Calculated properties

[r2SCAN+rVV10] Pb₃Ti₂O₇ (No. 139), (001) surface plane (remark: the crystal distorts in a learned potential): semilocal electron affinity = 3.02 eV, semilocal ionisation energy = 4.78 eV
[r2SCAN+rVV10] Au₃SnP₇ (No. 11), (001) surface plane: semilocal electron affinity = 4.51 eV, semilocal ionisation energy = 4.61 eV
[r²SCAN] weberite-type Dy₃TaO₇ (No. 20), (011) surface plane (remark: 4f levels left out): semilocal electron affinity = 2.50 eV, semilocal ionisation energy = 6.52 eV
[r2SCAN+rVV10] CsYCdSe₃ (No. 63), (010) surface plane: semilocal electron affinity = 0.64 eV, semilocal ionisation energy = 3.30 eV
[r2SCAN+rVV10] Na₂SiO₃ (No. 36), (100) surface plane: semilocal electron affinity = 0.23 eV, semilocal ionisation energy = 4.84 eV
[r2SCAN+rVV10] Na₂BeB₂O₅ (No. 15), (001) surface plane: semilocal electron affinity = -0.02 eV, semilocal ionisation energy = 5.70 eV
[r²SCAN] Mg2GeO4 (Fd-3m), (100) surface: semilocal electron affinity = 5.04 eV, semilocal ionisation energy = 9.17 eV
[r²SCAN] Ca₃Si₂P₄ (No. 14), (101̄) surface plane: semilocal electron affinity = 3.11 eV, semilocal ionisation energy = 4.25 eV
[r2SCAN+rVV10] HgGa₂Te₂ (No. 166), (0001) surface plane: semilocal electron affinity = 4.28 eV, semilocal ionisation energy = 4.76 eV
[r²SCAN] Zr₃GeO₈ (No. 121), (001) surface plane: semilocal electron affinity = 3.34 eV, semilocal ionisation energy = 7.94 eV
[r2SCAN+rVV10] CaSnO3 (Pnma), (010) surface (remark: from the mean of two faces 1.5 eV apart; about 1.4 eV more on a face of like energy): semilocal electron affinity = 2.69 eV, semilocal ionisation energy = 6.00 eV; vs measured: CaSnO3 (Pnma): ionisation energy = 8.207 eV (film, 17 nm, in situ UPS)
[r2SCAN+rVV10] cubic Pb₂MgTeO₆, (110) surface plane (remark: about 1.2 eV less on a face of like energy; the crystal distorts in a learned potential): semilocal electron affinity = 3.16 eV, semilocal ionisation energy = 6.56 eV
[r2SCAN+rVV10] KBaPO₄ (No. 62), (101) surface plane (remark: about 1.2 eV less on a face of like energy): semilocal electron affinity = 0.00 eV, semilocal ionisation energy = 5.94 eV
[r2SCAN+rVV10] BaHo2O4 (Pnma), (001) surface (remark: 4f levels left out): semilocal electron affinity = 1.35 eV, semilocal ionisation energy = 5.12 eV
[r2SCAN+rVV10] KAgTeS₃ (No. 14), (111) surface plane: semilocal electron affinity = 3.22 eV, semilocal ionisation energy = 5.26 eV
[r2SCAN+rVV10] tetragonal copper nitroprusside (CuFe(NO)(CN)₅), (110) surface plane (remark: a learned potential puts a cut that couldn't be used 0.14 J/m² lower): semilocal electron affinity = 7.09 eV, semilocal ionisation energy = 8.98 eV
[r2SCAN+rVV10] Ge3N4 (P31c), (0001) surface (remark: about 0.3 eV less on a face of like energy): semilocal electron affinity = 4.13 eV, semilocal ionisation energy = 6.93 eV
[r2SCAN+rVV10] AlAs₃O₆ (No. 36), (100) surface plane (remark: the crystal distorts in a learned potential): semilocal electron affinity = 3.56 eV, semilocal ionisation energy = 7.26 eV
[r²SCAN] LiBC (No. 194), (0001) surface plane: semilocal electron affinity = 0.57 eV, semilocal ionisation energy = 1.65 eV
[r2SCAN+rVV10] InSiTe₃ (No. 162), (0001) surface plane: semilocal electron affinity = 4.68 eV, semilocal ionisation energy = 5.16 eV
[r2SCAN+rVV10] Mg₂TeBr₂ (No. 166), (0001) surface plane: semilocal electron affinity = 3.23 eV, semilocal ionisation energy = 5.20 eV
[r2SCAN+rVV10] Na₂Co(CO₃)₂ (No. 148), (0001) surface plane: semilocal electron affinity = 1.74 eV, semilocal ionisation energy = 3.46 eV
[r2SCAN+rVV10] SiSe (No. 36), (010) surface plane: semilocal electron affinity = 4.03 eV, semilocal ionisation energy = 4.87 eV
[r²SCAN] Ruddlesden-Popper Ba₂SnO₄ (No. 139), (001) surface plane: semilocal electron affinity = 0.57 eV, semilocal ionisation energy = 4.02 eV
[r²SCAN] K₄P₂O₇ (No. 194), (101̄0) surface plane (remark: the crystal distorts in a learned potential): semilocal electron affinity = -0.11 eV
[r2SCAN+rVV10] Ba₂CdSe₃ (No. 62), (001) surface plane (remark: from the mean of two faces 1.1 eV apart): semilocal electron affinity = 2.84 eV, semilocal ionisation energy = 4.99 eV
[r²SCAN] ilmenite CdTiO₃, (0001) surface plane (remark: about 1.3 eV more on a face of like energy): semilocal electron affinity = 2.30 eV, semilocal ionisation energy = 5.82 eV
[r²SCAN] BaCaTi₂O₆ (No. 38), (100) surface plane (remark: from the mean of two faces 2.9 eV apart; about 0.4 eV more on a face of like energy; a learned potential puts a cut that couldn't be used 0.08 J/m² lower): semilocal electron affinity = 2.38 eV, semilocal ionisation energy = 4.89 eV
[r2SCAN+rVV10] Be2SnGeP4 (I-4), (110) surface (remark: about 0.6 eV less on a face of like energy): semilocal electron affinity = 4.34 eV, semilocal ionisation energy = 5.47 eV
[r2SCAN+rVV10] BaPb₂Br₆ (No. 162), (101̄1) surface plane: semilocal electron affinity = 3.03 eV, semilocal ionisation energy = 6.65 eV
[r2SCAN+rVV10] MgHg₃Te₄ (No. 215), (100) surface plane: semilocal electron affinity = 4.83 eV, semilocal ionisation energy = 5.21 eV
[r2SCAN+rVV10] CaAl₂O₄ (No. 11), (010) surface plane (remark: about 0.4 eV more on a face of like energy): semilocal electron affinity = -0.02 eV, semilocal ionisation energy = 5.64 eV